DFT results

Within DFT-LDA, rutile VO2 [P42/mnm] (+1% uniaxial strain along [100]) is found to have a density of states within about 0.2 eV of the Fermi energy of 0.677 states/eV per atom, a spin polarisation near the Fermi level of 42.87 % and a largest atomic spin magnetic moment of 0.824 μ_B. Within DFT (PBEsol), B$_{3}$InO$_{6}$ [C2, no. 5] is found to have an electron effective mass m* of 0.60 m_0. Within DFT (r2SCAN), NaSn$_{3}$ [Pm$\bar{3}$m, no. 221] (-1.2% uniaxial strain along [001]) is found to have a density of states within about 0.2 eV of the Fermi energy of 0.425 states/eV per atom, a strain energy per atom of 0.454 meV atom⁻¹ and a stress along the uniaxial loading direction (positive for tension) of -0.526 GPa. EuGe$_{2}$Pd$_{2}$ [P4/nmm, no. 129] (at 4 GPa) was studied in DFT (PBE) (remark: doubtful), where its density of states within about 0.2 eV of the Fermi energy equals 1.039 states/eV per atom and its spin polarisation near the Fermi level equals 55.06 %. Experimentally, Al0.5Ga1.5O3 (alloy, monoclinic beta, C2/m) has a band gap of 5.15 eV (film, XPS energy loss onset). Within HSE06@PBE, AlGa$_{3}$O$_{6}$ [Cm, no. 8] (-0.5% biaxial strain in the (010) plane) is found to have a calculated bandgap energy of 4.6 eV. Within PET-MAD-S 1.6 (machine-learned potential), B2 AlNi (+4.5% biaxial strain in the (111) plane) is found to have a strain energy per atom of 46.45 meV atom⁻¹ and a mean in-plane stress σ$_{∥}$ (positive = tensile) of 12.95 GPa. Within DFT (r2SCAN), PtCu [R-3m] (on the lattice of PtAu) is found to have a density of states within about 0.2 eV of the Fermi energy of 0.454 states/eV per atom and a mean Fermi velocity ⟨v$_{F}$⟩ of 7.601 10⁵ m/s. Within PET-OMat-S+D3(BJ) (machine-learned potential), zinc-blende InAs [F-43m] (+0.75% uniaxial strain along [111]) is found to have a strain energy per atom of 0.405 meV atom⁻¹ and a stress along the uniaxial loading direction (positive for tension) of 0.623 GPa. MgPbSSe [R3m] was studied in DFT-LDA, where its hole effective mass (harmonic mean over directions) equals 0.265 m_0, its shear modulus (VRH average) equals 35.49 GPa, its E$_{Hill}$ equals 90.37 GPa, its elastic stiffness c11 equals 106.5 GPa and its elastic stiffness c12 equals 40.55 GPa. Within GFN1-xTB (tight binding), TiWS3Se [P3m1] (remark: doubtful: it relaxed to a cell whose proportions differ from the given one's by over 8%) is found to have a mean atomic volume of 17 A^3/atom. Au$_{3}$RbSe$_{2}$ [P$\bar{3}$m1, no. 164] (+3.6% biaxial strain in the (0001) plane) was studied in GW (G0W0 from PBE), where its calculated E$_{g}$^dir equals 2.521 eV. Within PBE+D3(BJ), S$_{4}$SbV [P$\bar{6}$m2, no. 187] is found to have a ΔH$_{f}$ of -0.4 eV atom⁻¹. CrMoO$_{6}$ [Amm2, no. 38] was studied in DFT (PBEsol), where its calculated E$_{g}$^dir equals 1.998 eV. Within GFN1-xTB (tight binding), MoSe$_{4}$W [P$\bar{6}$m2, no. 187] (+3% biaxial strain in the (0001) plane, other dimensions held) (remark: without LO-TO splitting) is found to have a maximum zone-center phonon frequency (no LO-TO splitting) of 291 cm-1. Nb3N2 [R-3m] (+3% biaxial strain in the (0001) plane, other dimensions held) was studied in PET-MAD-S 1.6 (machine-learned potential), where its strain energy per atom equals 31.25 meV atom⁻¹ and its mean in-plane stress σ$_{∥}$ (positive = tensile) equals 12.62 GPa. Within WC, PbSSnTe [P2/m, no. 10] (remark: doubtful: it includes the strain energy of another functional's geometry) is found to have an E − E(R3m ordering) of 1.393 meV atom⁻¹. Within DFT (PBEsol), a 2D sheet of silicon disulfide (SiS$_{2}$) is found to have an ionisation energy of 5.5 eV. Within DFT (PBE), KLiTe [P4/nmm] (-1% biaxial strain in the (001) plane) is found to have a minimum optical phonon frequency ω$_{min}$ at the Γ point (imaginary modes negative) of 67.13 cm-1. Within DFT (PBEsol), Cd$_{3}$Hg$_{2}$Se$_{5}$ [I$\bar{4}$m2, no. 119] (-2.4% biaxial strain in the (110) plane) is found to have a lattice strain perpendicular to the (110) planes of 3.452 %. Ti3C2Si [P63/mmc] (+3% biaxial strain in the (0001) plane) was studied in DFT (PBE), where its density of states within about 0.4 eV of the Fermi energy equals 0.327 states/eV per atom, its strain energy per atom equals 25.21 meV atom⁻¹ and its mean in-plane stress σ$_{∥}$ (positive = tensile) equals 10.74 GPa. AsIn$_{5}$P$_{4}$ [R3m, no. 160] was studied in GFN1-xTB (tight binding), where its elastic stiffness c44 equals 19.16 GPa. In the lab, ZrO2 (phase not stated) shows a band gap of 5.8 eV (gate oxide). polar orthorhombic zirconia (+3% uniaxial strain along [010]) was studied in HSE06@PBE, where its calculated bandgap energy equals 5.7 eV. Within DFT (PBEsol), AlAsGaSb [R3m, no. 160] is found to have an electron effective mass m* of 0.08 m_0. Within AM05, O$_{4}$TaTi [Cmmm, no. 65] is found to have a total magnetic moment per atom of 0.1 μB per atom. ruthenium diselenide (RuSe$_{2}$) [P6$_{3}$/mmc, no. 194] was studied in r2SCAN+D3(BJ)-ATM, where its bulk modulus B equals 50 GPa. Within DFT (PBEsol), a 2D sheet of CGePbTe (-1% biaxial strain in its plane) is found to have a strain energy per atom of 3.947 meV atom⁻¹ and an avg. in-plane σ$_{2D}$ (tension > 0) of -2.688 N/m. BaGe$_{2}$S$_{6}$Sr [P$\bar{6}$m2, no. 187] was studied in vdW-DF (remark: doubtful: it includes the strain energy of another functional's geometry), where its ΔH$_{f}$ equals -1.0 eV atom⁻¹. Within DFT-LDA, WCo2 [P-3m1] (on the lattice of WMo2) is found to have a total magnetic moment per atom of 0.6 μB per atom. Within DFT (PBEsol), BrCdHO [P6$_{3}$mc, no. 186] is found to have a mean atomic volume of 16 A^3/atom. Within DFT-LDA, SnSi3 [P3] (remark: doubtful: the gap is so narrow that the bands may be inverted) is found to have a hole effective mass (harmonic mean over directions) of 0.177 m_0. Within DFT (PBEsol), InN$_{4}$Sc$_{2}$Y [R3m, no. 160] is found to have a unit cell dimension a of 3.282 Å, a lattice parameter c of 31.64 Å, a density of 5.902 g/cm³, a mean NN distance of 2.287 Å, a shortest In–X distance (X in the first shell) of 2.314 Å and a longest In bond length in the first coordination shell of 2.341 Å. AgBiSeTe [R3m, no. 160] (+2.4% biaxial strain in the (11-20) plane, other dimensions held) was studied in revPBE+D3(BJ) (remark: doubtful: the k-points may have missed a band edge, or a crossing of bands), where its electron effective mass m* equals 0.42 m_0.